As measured, unstrained Ba2NH (R-3m) has a volume of 23.97 Å³/atom (293 K, diffraction). With GGA-PBEsol, we obtain for Ba2NH (R-3m) (+1% biaxial strain in the (0001) plane) a cell volume per atom of 23.5 Å3/atom.